In experiments on CsMnBr3 (P63/mmc), the C33 is 39.3 GPa (single crystal, 298 K, ultrasonic phase comparison) and the C44 is 2.9 GPa (single crystal, 298 K, ultrasonic phase comparison).
Task: estimate the PBE+U result for hexagonal caesium manganese bromide (CsMnBr3) (space group P6_3/mmc).
Answer: elastic stiffness coefficient c33 33.1 GPa, elastic stiffness coefficient c44 0.8 GPa and elastic stiffness coefficient c66 6.1 GPa

When SbSI (Pnma) is measured, the band gap is 1.89 eV (paraelectric orthorhombic Pnma, single crystal, 300 K, optical absorption spectroscopy).
Q: What does G₀W₀@HSE06 give for paraelectric antimony sulphoiodide (space group Pnma) (geometry optimized at the r²SCAN+rVV10 level)?
A: The calculated VBM–CBM gap is 2.59 eV.

In the lab, SiSe2 (Ibam) shows a formation enthalpy of -180 kJ/mol, or -0.61 eV/atom (298 K, thermochemical tables).
Task: estimate the PBE0 result for orthorhombic SiSe2 (space group Ibam).
Answer: E_form -0.54 eV per atom

In experiments on CsCl (Pm-3m), the formation enthalpy is -433 kJ/mol (CsCl type, 298 K).
Q: What does HSE06 give for alpha-caesium chloride?
A: The E_form is -2.06 eV per atom.

In experiments on CdSO4 (Pmn21), the formation enthalpy is -926.17 kJ/mol, or -1.5999 eV/atom (298 K).
Task: estimate the BEEF-vdW result for α-anhydrous cadmium sulfate.
Answer: E_form -1.34 eV per atom

When Tl6SeI4 (P4/mnc) is measured, the volume is 37.04 Å³/atom (diffraction).
Q: What does r²SCAN+D4 give for tetragonal thallium selenide iodide (Tl6SeI4) (space group P4/mnc)?
A: The mean atomic volume is 39.3 Å³/atom.

In the lab, Ga2S3 (γ, F-43m) shows a zone-centre LO phonon of 10.8 THz, or 360 cm⁻¹ (298 K, infrared reflectivity).
Q: What does HSE06 give for alpha′-digallium trisulfide (space group Cc)?
A: The highest zone-center phonon frequency with LO-TO splitting is 437 cm-1.

In experiments on NiTa2O6 (P42/mnm), the volume is 11.33 Å³/atom (diffraction).
Q: What does HSE06 give for tetragonal nickel tantalate (NiTa2O6) (space group P4_2/mnm)?
A: The mean atomic volume is 11.3 Å³/atom.

Q: What does HSE06 give for orthorhombic BaV2O6·H2O (space group P2_12_12_1) (single point on the r2SCAN geometry)?
A: The calculated minimum direct band gap is 4.77 eV.

Q: What does r²SCAN0 give for CdI2-type zirconium(IV) selenide?
A: The mean atomic volume is 26.9 Å³/atom.

Q: What does vdW-DF-cx give for Heusler Rh2MnGe (space group Fm-3m)?
A: The E_form is -0.44 eV per atom.

Measurements on ScCu (Pm-3m) find a volume of 17.26 Å³/atom (diffraction).
Task: estimate the B3LYP result for B2 ScCu (space group Pm-3m).
Answer: mean atomic volume 17.7 Å³/atom

Experimentally, YbTe (Fm-3m) has a volume of 32.31 Å³/atom (diffraction).
Task: estimate the vdW-DF3-opt2 result for cubic ytterbium(II) telluride (YbTe) (space group Fm-3m).
Answer: mean atomic volume 30.0 Å³/atom

In experiments on PdSn2 (I41/acd), a = 6.492, c = 24.363 Å (tetragonal, powder XRD).
Task: estimate the OFR2 result for PdSn2 (space group I41/acd).
Answer: length of lattice vector a 6.492 Å and c 24.441 Å

Q: What does PBE0 give for K2Sn2S5 (space group C2/c)?
A: The length of lattice vector a is 11.172 Å, the unit cell dimension b is 7.948 Å, the c is 11.598 Å and the interaxial angle β is 108.37 degrees.

Measurements on Co (P63/mmc) find a bulk modulus of 186 GPa (298 K).
Q: What does PBE+D3 give for hcp Co (space group P63/mmc)?
A: The compression modulus is 234 GPa.

Task: estimate the r²SCAN-L result for cubic uranium trisilicide (USi3) (space group Pm-3m).
Answer: spin moment per U atom 0.00 μB

Experiment gives Ni2TiAl (Fm-3m) a = 5.87 Å.
Task: estimate the r²SCAN+D4 result for L21-Ni2TiAl.
Answer: length of lattice vector a 5.832 Å

Task: estimate the PBE0 result for TlInP2Se6 (space group P-1) (on the r2SCAN+rVV10 structure) (remark: it relaxed far from the starting structure).
Answer: calculated minimum direct band gap 3.02 eV

Experimentally, Ba3Ta2Se9 (P21/c) has a band gap of 1.6 eV (monoclinic Ba3TM2Se9 type, powder, 298 K, UV-vis diffuse reflectance).
Q: What does AM05 give for monoclinic Ba3Ta2Se9 (space group P2_1/c)?
A: The calculated VBM–CBM gap is 1.16 eV.

Q: What does PBE0 give for MgCu2-type lanthanum dialuminide?
A: The mean atomic volume is 22.4 Å³/atom.

As measured, Sr2CdGe2OS6 (P-421m) has a band gap of 3.62 eV (tetragonal).
Task: estimate the G₀W₀@r²SCAN, plus r²SCAN's shift by spin-orbit coupling result for Sr2CdGe2OS6 (space group P-421m) (on the r2SCAN structure).
Answer: calculated VBM–CBM gap 4.32 eV

In experiments on CuCrO2 (R-3m), the C11 is 242 GPa (experimental value quoted from Aktas et al.).
Task: estimate the r²SCAN+D3 result for rhombohedral copper(I) chromite (CuCrO2) (space group R-3m).
Answer: polycrystalline shear modulus G 59.4 GPa, E_iso 160 GPa, isotropic Poisson's ratio 0.348, elastic stiffness coefficient c11 238 GPa, elastic stiffness coefficient c12 84.1 GPa and elastic stiffness coefficient c13 143 GPa

Q: What does BLYP give for barium gadolinium niobate double perovskite (space group I4/m) (remark: of the electrons alone, at long wavelengths)?
A: The refractive index (RI) is 2.20 and the optical anisotropy Δn is 0.0196.